GW (G0W0 from PBE) run on InAl3Sb2As2 [Amm2] finished: theoretical band gap = 0.92 eV
DFT (PBE) run on ordered W0.5Mo0.5As0.5P0.5 [Pmm2, no. 25] finished: density of states within about 0.4 eV of the Fermi level = 0.470 states/eV per atom
BLYP run on NaSbO3 [Cmcm] (remark: doubtful) finished: hole mass (harmonic mean over directions) = 1.468 m_e
DFT (r2SCAN) run on weberite-type O7TaY3 [C2221, no. 20] (remark: doubtful: it includes the strain energy of another functional's geometry) finished: formation energy = -3.73 eV/atom
PET-OMat-S (machine-learned potential) run on D022-Ga3Ti, +0.8% biaxial strain parallel to (100) finished: energy relative to the unstrained cell = 0.893 meV/atom, mean in-plane stress, positive in tension = 1.127 GPa
DFT (PBEsol) run on Se8Sn3Zr [R-3m, no. 166] finished: bulk modulus = 32 GPa
DFT (LDA) run on Ga6N5P [P31m, no. 157] finished: theoretical smallest direct gap = 1.317 eV
DFT (LDA) run on AgCuPdSn [F-43m], on the lattice of AgCuNiSn finished: density of states within about 0.2 eV of the Fermi level = 0.285 states/eV per atom, mean Fermi velocity = 11.40 10⁵ m/s
hybrid DFT (HSE06) run on corundum divanadium trioxide [R-3c, no. 167] finished: theoretical band gap = 0.00 eV [observed: V2O3 (phase not stated): band gap = 0.66 eV (70 K)]
DFT (PBE) run on orthorhombic trichromium dicarbide finished: lattice constant a = 5.480 Å, lattice constant b = 2.788 Å, lattice constant c = 11.46 Å, density = 6.827 g/cm³, mean distance to the nearest neighbour = 2.010 Å [observed: a = 5.553 Å (on the paper's own axes), density = 6.66 g/cm³ (orthorhombic, theoretical density)]
PBE+U run on F10FeSrV [Pc, no. 7] finished: largest spin moment on one atom = 3.750 μB
DFT (PBE) run on germanium-II finished: volume = 19.3 Å³/atom [observed: Ge (Fd-3m): volume = 22.64 Å³/atom (298 K, diffraction)]